{"formula": "tetragonal Br2 Hg1", "sg": "P42/nmc, no. 137", "case": "(001)-plane biaxial strain: -3%, cell clamped out of plane", "xc": "HSE06@PBE", "calculated E_g^dir [eV]": 2.324, "observed": "unstrained Br2 Hg1 (Cmc21): band gap 3.5 eV"}
{"formula": "monoclinic ordered PbS0.5Se0.25Te0.25", "sg": "P2/m, no. 10", "case": "(001) biaxial strain, ε = -0.5%", "xc": "HSE06", "calculated E_g^dir [eV]": 0.574}
{"formula": "orthorhombic Al1 In3 N6 Sc2", "sg": "Pmm2, no. 25", "case": "pressure: 8 GPa", "xc": "PBEsol", "calculated E_g^dir [eV]": 1.415}
{"formula": "Hf3ZrO8", "sg": "Amm2", "xc": "HSE06@PBE", "calculated E_g^dir [eV]": 6.481}
{"formula": "LuAl3O6", "sg": "R3", "xc": "HSE06@PBE", "calculated E_g^dir [eV]": 7.061}
{"formula": "tetragonal Ba1 O6 Pb1 Zr2", "sg": "P4/mmm, no. 123", "case": "under uniaxial strain of +1.6% in the [001] direction", "xc": "HSE06@PBE", "calculated E_g^dir [eV]": 4.724}
{"formula": "wurtzite GaN", "sg": "P63mc, no. 186", "xc": "GW (G0W0@PBE)", "calculated E_g^dir [eV]": 3.130, "observed": "band gap 3.39 eV (2H, 300 K)"}
{"formula": "BaO2", "sg": "Pnma", "xc": "HSE06@PBE", "calculated E_g^dir [eV]": 5.280}
{"formula": "tetragonal ordered Si0.5Ge2.5N4", "sg": "I-4, no. 82", "case": "(001) biaxial strain, ε = +2%", "xc": "HSE06@PBE", "calculated E_g^dir [eV]": 3.203}
{"formula": "HfWO5", "sg": "I4mm", "case": "at 5 GPa", "xc": "HSE06@PBE", "calculated E_g^dir [eV]": 3.361}
{"formula": "orthorhombic Al2 As2 Ga1 P1", "sg": "Imm2, no. 44", "xc": "LDA", "calculated E_g^dir [eV]": 1.618}
{"formula": "cubic Rb2Se", "xc": "HSE06@PBE", "calculated E_g^dir [eV]": 2.950}
{"formula": "monoclinic ordered SnS0.375Se0.375Te0.25", "sg": "Pm, no. 6", "case": "+3% axial strain along [100] at fixed cross-section", "xc": "HSE06@PBE", "calculated E_g^dir [eV]": 1.026}
{"formula": "tetragonal Cl1 Cu1", "sg": "I41/amd, no. 141", "xc": "PBE+U", "calculated E_g^dir [eV]": 2.419, "observed": "Cl1 Cu1 (F-43m): band gap 3.31 eV"}
{"formula": "La2PdO4", "sg": "Cmce", "xc": "PBE", "calculated E_g^dir [eV]": 0.505}
{"formula": "cubic O4 Sn1 Ti1", "sg": "F-43m, no. 216", "xc": "GW (G0W0@PBE)", "calculated E_g^dir [eV]": 6.160}
{"formula": "Cs2ScAgCl6", "sg": "P4/mmm", "xc": "HSEsol", "calculated E_g^dir [eV]": 3.843}
{"formula": "Cs2ClBr", "sg": "P4/mmm", "case": "+3% biaxial strain in the (001) plane", "xc": "r2SCAN", "calculated E_g^dir [eV]": 5.083}
{"formula": "tetragonal Ge2 N3 O4 Sc3", "sg": "I-4m2, no. 119", "xc": "SCAN", "calculated E_g^dir [eV]": 2.475}
{"formula": "rhombohedral GeTe", "case": "(11-20)-plane biaxial strain: +1.6%, cell clamped out of plane", "xc": "HSE03", "calculated E_g^dir [eV]": 0.829}
{"formula": "tetragonal ordered Mg0.5Zn0.5O", "sg": "I41/amd, no. 141", "xc": "PBEsol+D3", "calculated E_g^dir [eV]": 3.269, "observed": "Mg0.5Zn0.5O (alloy, P63mc): band gap 4.5 eV (film)"}
{"formula": "tetragonal ordered Sn0.5Ge0.5O", "sg": "P4/nmm, no. 129", "xc": "HSE06", "calculated E_g^dir [eV]": 1.696}
{"formula": "rutile GeO2", "sg": "P42/mnm, no. 136", "xc": "GW (G0W0@PBE)", "calculated E_g^dir [eV]": 3.629, "observed": "band gap 4.68 eV (rutile, 10 K, optical absorption)"}
{"formula": "cubic AlP", "xc": "GW (G0W0@PBE)", "calculated E_g^dir [eV]": 4.134, "observed": "smallest direct gap 3.6 eV (298 K, at zone centre)"}